Simulation summary

Calculations on tetragonal Ag1 Cd1 Na1 O4 Pb1 [I-4] with DFT-r2SCAN yield a volume per atom of 16.8 Å3/atom.

Experimentally, Mo2N (I41/amd) has a volume of 11.76 Å³/atom (diffraction). Calculations on trigonal dimolybdenum nitride (Mo2N) [P-31m] with LAK yield a volume per atom of 12.6 Å3/atom.

With HSEsol, we obtain for Sc3Bi2Se [Immm] a volume per atom of 23.9 Å3/atom.

With HSE06+D3(BJ), we obtain for TiZrSnS6 [Cm] (+0.8% biaxial strain in the (001) plane) a volume per atom of 20.9 Å3/atom.

Calculations on Pt3AuInSn [P3m1] with N12 yield a volume per atom of 17.2 Å3/atom.

Calculations on cubic Ir1 Nb1 Ta1 V1 [F-43m] with DFT-PBEsol yield a volume per atom of 15.3 Å3/atom.

Calculations on cubic Ag1 F6 Te1 [Fm-3m] with DFT (LDA) yield a volume per atom of 18.9 Å3/atom.

Calculations on tetragonal As1 Ga4 N2 P1 [I-42m] with PET-OMat-S (machine-learned potential) yield a volume per atom of 16.5 Å3/atom.

Calculations on TiAgIn [P63/mmc] with DFT-PBEsol yield a volume per atom of 18.1 Å3/atom.

With DFT-r2SCAN, we obtain for orthorhombic Au1 Ga1 La1 Zn2 [Imm2] a volume per atom of 20.1 Å3/atom.

With DFT-PBEsol, we obtain for trigonal Pb1 Se3 Sn1 Zn1 [P3m1] a volume per atom of 24.2 Å3/atom.

As measured, GeO2 (P42/mnm) has a volume of 9.22 Å³/atom (diffraction). With r2SCAN+rVV10, we obtain for GeO2 [C2/c] a volume per atom of 12.9 Å3/atom.

With DFT-PBEsol, we obtain for hexagonal Au2 Cd1 Sc1 Si2 [P-6m2] a volume per atom of 17.6 Å3/atom.

Calculations on SrPbV2O8 [P-3] with DFT-r2SCAN yield a volume per atom of 15.7 Å3/atom.

Experiment gives AgCl (Fm-3m) a volume of 21.33 Å³/atom (diffraction). With DFT-r2SCAN, we obtain for rock-salt silver chloride a volume per atom of 21.3 Å3/atom.

With PET-OMat-S (machine-learned potential), we obtain for Ga4Te3Se3 [P1] a volume per atom of 30.0 Å3/atom.